[r2SCAN+rVV10] CaHBr (space group P4/nmm, no. 129): average volume per atom = 19 Å³/atom; vs measured: volume = 19.62 Å³/atom (diffraction)
[r²SCAN] Hg3S2I2 (space group R-3m, no. 166): ρ = 6.40 g/cc, energy relative to competing phases = 32 meV/atom, cohesive energy per atom = 1.68 eV per atom; vs measured: Hg3S2I2 (phase not stated): density = 6.76 g/cm³ (powder)
[r²SCAN] TlAsTeO6 (space group Imma, no. 74): ρ = 7.10 g/cc, energy relative to competing phases = 23 meV/atom, cohesive energy per atom = 3.81 eV per atom
[PBE] CeEuAl2O6 (space group P4/mmm, no. 123): maximum local magnetic moment = 6.43 Bohr magnetons, saturation magnetization = 0.76 T, spin polarization ratio at the Fermi energy (absolute value) = 100 %, min(E_non-FM) − EFM = 6 meV per magnetic atom
[HSE06] LiHS (space group C2, no. 5): computed electronic band gap = 5.1 eV
[DD-r2SCANH with spin-orbit coupling] Lu2TeO6 (space group P321, no. 150): DD-r²SCANH Eg(min. direct) − Eg(fundamental) = 0.13 eV
[r²SCAN] ZrOs3 (space group Pm-3m, no. 221): magnetization M = 0.0 Bohr magnetons per atom
[PBE] ScZrCoNiGa2 (space group Pmn21, no. 31), no spin: ρ = 6.90 g/cc, cohesive energy per atom = 4.81 eV per atom, DOS at the Fermi level = 0.66 per eV per atom
[r2SCAN+D4] Nb4I9Cl3 (space group P1, no. 1): average volume per atom = 32 Å³/atom
[r2SCAN+U] RaLaCoTiO6 (space group R-3, no. 148): ρ = 7.48 g/cc, energy relative to competing phases = 48 meV/atom
[r²SCAN] NaBH4S4 (space group Pc, no. 7): ρ = 1.59 g/cc, energy relative to competing phases = -5 meV/atom, cohesive energy per atom = 3.31 eV per atom
[HSE06] KLiMg2H6 (space group P-31m, no. 162): computed smallest direct gap = 4.92 eV, ρ = 1.19 g/cc, energy relative to competing phases = 10 meV/atom